Simulation summary

magnesium ditantalate (MgTa<sub>2</sub>O<sub>6</sub>) (No. 136), at 4 GPa
functional: GLLB-SC
theoretical E<sub>g</sub>: 5.37 eV
experimental value: MgTa2O6 (P42/mnm) at ambient pressure: band gap = 4.28 eV (absorption edge in optical transmission)

lead(II) zirconate (PbZrO<sub>3</sub>) (No. 140)
functional: HSE06@PBE
theoretical E<sub>g</sub>: 3.15 eV